DFT results

Experimentally, Ba3Ge4 (Cmmm) has a = 11.799, b = 12.21, c = 12.097 Å (diffraction, on the paper's own axes).
Q: What does DFT (PBEsol) give for Ba3Ge4 in Cmmm?
A: The lattice parameter a is 11.66 Å, the length of lattice vector b is 12.12 Å and the c-axis lattice parameter is 12.03 Å.

Q: What does DFT (r2SCAN) give for a B(C) center in Sc₈C₂N₃ in C2/m (1 in 4)?
A: The lattice parameter a is 11.36 Å, the length of lattice vector b is 6.561 Å, the c-axis lattice parameter is 5.651 Å, the mean distance between the dopant and its 6 nearest neighbours is 2.333 Å and the relative change in volume per atom is 1.488 %.

Q: What does DFT (r2SCAN) give for a Cu(Ni) center in HfNi₂Si₂ in I4/mmm (25% Cu)?
A: The lattice parameter a is 3.717 Å, the c-axis lattice parameter is 9.767 Å, the mean distance between the dopant and its 4 nearest neighbours is 2.295 Å and the relative change in volume per atom is 1.118 %.

Experiment gives Mg2Mo3O8 (P63mc) a = 5.763, c = 9.877 Å (293 K, diffraction).
Q: What does DFT (r2SCAN) give for Mg₂Mo₃O₈ in P6₃mc (remark: doubtful: this method may have relaxed the cell to another structure than the given one)?
A: The lattice parameter a is 5.760 Å and the c-axis lattice parameter is 10.32 Å.

Task: estimate the DFT (r2SCAN) result for La₃Rh₂Pt₇ in C2/m.
Answer: lattice parameter a 9.422 Å, length of lattice vector b 5.440 Å and c-axis lattice parameter 9.451 Å

Q: What does hybrid DFT (HSE06) give for BaZnO2 in Pna21?
A: The lattice parameter a is 6.367 Å, the length of lattice vector b is 7.379 Å, the c-axis lattice parameter is 5.859 Å, the calculated density is 5.664 g/cm^3, the average nearest-neighbor distance is 2.111 Å and the minimum interatomic distance is 1.975 Å.

Q: What does DFT (r2SCAN) give for Ni₁₅SiAl₁₆ in Fm-3m?
A: The lattice parameter a is 11.50 Å.

Q: What does DFT (r2SCAN) give for RhPd₂Cu₅ in I4/mmm?
A: The lattice parameter a is 3.847 Å and the c-axis lattice parameter is 13.76 Å.

Task: estimate the DFT (r2SCAN) result for Cl substituting for S in MgCdZn2S4 in I-42m (1 in 20).
Answer: lattice parameter a 5.589 Å, c-axis lattice parameter 11.31 Å, mean distance between the dopant and its 4 nearest neighbours 2.655 Å and relative change in volume per atom 1.880 %

Task: estimate the DFT (r2SCAN) result for a Ge(Si) center (5-fold site) in La₂VIr₄Si₃ in P-4m2 (1 in 9).
Answer: lattice parameter a 4.174 Å, c-axis lattice parameter 10.24 Å, mean distance between the dopant and its 5 nearest neighbours 2.512 Å and relative change in volume per atom 0.567 %

Q: What does DFT (PBEsol) give for a (10-10)-oriented slab of Y₃PtIn₃Sn₂ (about 13 Å thick (on the ordered crystal's own axes))?
A: The lattice parameter a is 4.347 Å, the length of lattice vector b is 7.513 Å, the average nearest-neighbor distance is 2.875 Å and the thickness between the outermost atoms is 11.23 Å.

Task: estimate the DFT (r2SCAN) result for a Br(S) center (4-fold site) in lacunar spinel V₄AlS₈ in F-43m (1 in 16) (remark: doubtful).
Answer: lattice parameter a 9.814 Å and relative change in volume per atom 5.702 %

Q: What does DFT (r2SCAN) give for a Fe(Cu) center (site 1 of 5) in Co₃Ni₂Cu₅ in P3m1 (5% Fe)?
A: The lattice parameter a is 2.491 Å, the c-axis lattice parameter is 20.58 Å, the mean distance between the dopant and its 12 nearest neighbours is 2.525 Å and the relative change in volume per atom is 0.162 %.

Q: What does DFT (r2SCAN) give for Mg₂Ge₂PAs₃ in C2?
A: The lattice parameter a is 12.40 Å, the length of lattice vector b is 5.935 Å and the c-axis lattice parameter is 5.895 Å.

Task: estimate the DFT (r2SCAN) result for a Zr(Ir) center in A15 Nb₃Ir (1 in 8).
Answer: lattice parameter a 5.174 Å, mean distance between the dopant and its 12 nearest neighbours 2.942 Å and relative change in volume per atom 1.402 %

Q: What does DFT (r2SCAN) give for a Sc(Ti) center in Ti₂Pt₂GaSb in I-42d (1 in 8)?
A: The lattice parameter a is 6.111 Å, the c-axis lattice parameter is 12.20 Å, the mean distance between the dopant and its 10 nearest neighbours is 2.919 Å and the relative change in volume per atom is 1.216 %.

Task: estimate the DFT (r2SCAN) result for nickel monoaluminide in I4₁/amd.
Answer: lattice parameter a 3.467 Å and c-axis lattice parameter 7.901 Å

Task: estimate the hybrid DFT (HSE06) result for Cd substituting for Ga (next to 1 In, 1 S and 2 Se) in a sheet of In3GaSe3S (1 in 4).
Answer: lattice parameter a 3.974 Å, length of lattice vector b 13.73 Å, thickness between the outermost atoms 5.409 Å, mean distance between the dopant and its 4 nearest neighbours 2.689 Å and relative variation of the area per atom 2.028 %

Q: What does r²SCAN+rVV10 give for a P(Te) center (next to 3 Pd) in HfPdTe₄ in P-3m1 (1 in 16)?
A: The lattice parameter a is 3.978 Å, the mean distance between the dopant and its 3 nearest neighbours is 2.436 Å and the relative change in volume per atom is -1.724 %.

Task: estimate the DFT (r2SCAN) result for V₂MoFe in P4/mmm.
Answer: lattice parameter a 4.177 Å and c-axis lattice parameter 2.963 Å

Measurements on IrBiS (pyrite type, P213) find a density of 12.41 g/cm³ (298 K, ordered, X-ray density).
Task: estimate the DFT (r2SCAN) result for IrBiS in Pca2₁.
Answer: lattice parameter a 6.198 Å, length of lattice vector b 6.178 Å, c-axis lattice parameter 6.202 Å, calculated density 12.12 g/cm^3, average nearest-neighbor distance 2.488 Å and minimum interatomic distance 2.421 Å

Q: What does DFT (r2SCAN) give for Sc₈GeAs₅ in I-4?
A: The lattice parameter a is 8.177 Å and the c-axis lattice parameter is 8.160 Å.

Q: What does hybrid DFT (HSE06) give for a Ca(In) center in indium monosulfide in Pnnm (1 in 16)?
A: The lattice parameter a is 4.608 Å, the length of lattice vector b is 10.85 Å, the c-axis lattice parameter is 3.986 Å, the mean distance between the dopant and its 4 nearest neighbours is 2.826 Å and the relative change in volume per atom is -2.355 %.

In experiments on Ba4PtO6 (R-3c), a = 10.21, c = 12.617 Å (K4CdCl6 type).
Q: What does hybrid DFT (HSE06) give for Ba4PtO6 in R-3c?
A: The lattice parameter a is 10.23 Å and the c-axis lattice parameter is 12.65 Å.

Task: estimate the DFT (r2SCAN) result for Pb substituting for Al in LaYAl2 in Fm-3m (1 in 16).
Answer: lattice parameter a 7.450 Å, mean distance between the dopant and its 8 nearest neighbours 3.280 Å and relative change in volume per atom 1.554 %

Q: What does DFT (r2SCAN) give for YCo₄Ni₈ in C2/m?
A: The lattice parameter a is 9.432 Å, the length of lattice vector b is 8.237 Å and the c-axis lattice parameter is 4.595 Å.

Task: estimate the DFT (r2SCAN) result for CaAu6Si2 in P4/mmm.
Answer: lattice parameter a 4.388 Å and c-axis lattice parameter 8.563 Å

Task: estimate the DFT (PBEsol) result for ScMnAsO in P4/nmm.
Answer: lattice parameter a 3.667 Å and c-axis lattice parameter 8.133 Å

Task: estimate the rev-vdW-DF2 result for MoWS₂Te₂ in P-6m2.
Answer: lattice parameter a 3.336 Å and c-axis lattice parameter 13.30 Å

Q: What does DFT (r2SCAN) give for In substituting for Sn (site 1 of 3) in HfSn3O8 in Cm (1 in 9)?
A: The lattice parameter a is 15.22 Å, the length of lattice vector b is 3.209 Å, the c-axis lattice parameter is 10.70 Å, the mean distance between the dopant and its 6 nearest neighbours is 2.150 Å and the relative change in volume per atom is 1.174 %.

Task: estimate the hybrid DFT (HSE06) result for a Ti(Si) center in pyrite-type SiN₂ (1 in 16).
Answer: lattice parameter a 4.450 Å, mean distance between the dopant and its 6 nearest neighbours 1.999 Å and relative change in volume per atom 1.945 %

Q: What does DFT (r2SCAN) give for SnGe₃ in R-3m?
A: The lattice parameter a is 4.181 Å and the c-axis lattice parameter is 40.96 Å.